First-principles data

With DFT (LDA), we obtain for ordered CsCl0.5Br0.5 (P4/mmm) a min. optical phonon freq. at Γ (imag. as negative) of 45.74 cm-1.
Calculations on indium(II) selenide (InSe) (I4/mcm) with r²SCAN+SOC yield a min. optical phonon freq. at Γ (imag. as negative) of -52.57 cm-1.
With PET-MAD-S 1.6 (machine-learned potential), we obtain for Mg6S4SeTe (P3m1) a min. optical phonon freq. at Γ (imag. as negative) of 32.86 cm-1.
Calculations on BiSbTe3 (R3m) with PBE+D3 yield a min. optical phonon freq. at Γ (imag. as negative) of 46.29 cm-1.
Calculations on ordered In0.5Ga0.5N (P3m1) ((10-10) in-plane biaxial strain of +1%) with DFT-PBEsol yield a min. optical phonon freq. at Γ (imag. as negative) of 104.1 cm-1.
Calculations on Sr2InTaO6 (P4/mmm) with SevenNet-0+D3(BJ) (machine-learned potential) yield a min. optical phonon freq. at Γ (imag. as negative) of -93.94 cm-1.
Calculations on ZrVN2 (P-6m2) with DFT-PBE yield a min. optical phonon freq. at Γ (imag. as negative) of 202.0 cm-1.
Calculations on PbTi2SnO6 (Fm-3m) with SevenNet-0 (machine-learned potential) yield a min. optical phonon freq. at Γ (imag. as negative) of -209.4 cm-1.
Calculations on ZnIn2GeO6 (P-6m2) with MACE-MPA-0 (machine-learned potential) yield a min. optical phonon freq. at Γ (imag. as negative) of 59.14 cm-1.
With PET-OMat-S (machine-learned potential), we obtain for RuCo3GeSi3 (R3) a min. optical phonon freq. at Γ (imag. as negative) of 144.2 cm-1.
Calculations on Tl2Te5 (I4/m) with PET-OMat-S (machine-learned potential) yield a min. optical phonon freq. at Γ (imag. as negative) of 20.06 cm-1.
Calculations on ordered In0.25Ga0.75Sb (Pmm2) with PET-OMAD-S (machine-learned potential) yield a min. optical phonon freq. at Γ (imag. as negative) of 39.71 cm-1.
Calculations on La2PdSiO6 (P4/mmm) with SevenNet-0 (machine-learned potential) yield a min. optical phonon freq. at Γ (imag. as negative) of -246.5 cm-1.
Calculations on ordered Sn0.25Si0.75 (P3m1) (at a pressure of 3 GPa) with GFN1-xTB (tight binding) yield a min. optical phonon freq. at Γ (imag. as negative) of 42.54 cm-1.
With GFN1-xTB (tight binding), we obtain for SnSi7 (P-43m) (+1% biaxial strain in the (001) plane) a min. optical phonon freq. at Γ (imag. as negative) of 74.09 cm-1.
Calculations on PdAuAg6 (P4/mmm) with SevenNet-0 (machine-learned potential) yield a min. optical phonon freq. at Γ (imag. as negative) of 56.66 cm-1.
Calculations on ordered Cs0.5Rb0.5H (R-3m) with DFT-PBE yield a min. optical phonon freq. at Γ (imag. as negative) of 41.46 cm-1.
Calculations on InBAsSb (Pm) with PET-MAD-S 1.6 (machine-learned potential) yield a min. optical phonon freq. at Γ (imag. as negative) of 41.98 cm-1.
With DFT-PBEsol, we obtain for GaAl2P3 (Imm2) a min. optical phonon freq. at Γ (imag. as negative) of 112.2 cm-1.
Calculations on zirconium(IV) selenide (ZrSe2) (P-3m1) (uniaxial strain ∥ [11-20]: -4.5%, transverse dimensions constant) with GFN1-xTB (tight binding) (remark: doubtful: it relaxed to a cell whose proportions differ from the given one's by over 8%) yield a min. optical phonon freq. at Γ (imag. as negative) of 134.4 cm-1.
Calculations on a sheet of ZrPI with DFT (LDA) yield a min. optical phonon freq. at Γ (imag. as negative) of 92.52 cm-1.
With non-SCC DFTB (tight binding), we obtain for 4H-carborundum (P63mc) ((0001) in-plane biaxial strain of +2.25%) a min. optical phonon freq. at Γ (imag. as negative) of 190.3 cm-1.
Calculations on hcp copper with DFT (LDA) yield a min. optical phonon freq. at Γ (imag. as negative) of 116.5 cm-1.
Calculations on H-lanthanum orthoborate (P21/m) (under uniaxial strain of +1% in the [001] direction) with DFT-PBE yield a min. optical phonon freq. at Γ (imag. as negative) of 31.85 cm-1, an average high-frequency dielectric constant of 3.673 and a mean long-wavelength refractive index of 1.917. In experiments on unstrained LaBO3 (Pnma), the refractive index is 1.877 (powder, at 589 nm, middle principal value, grain immersion in white light).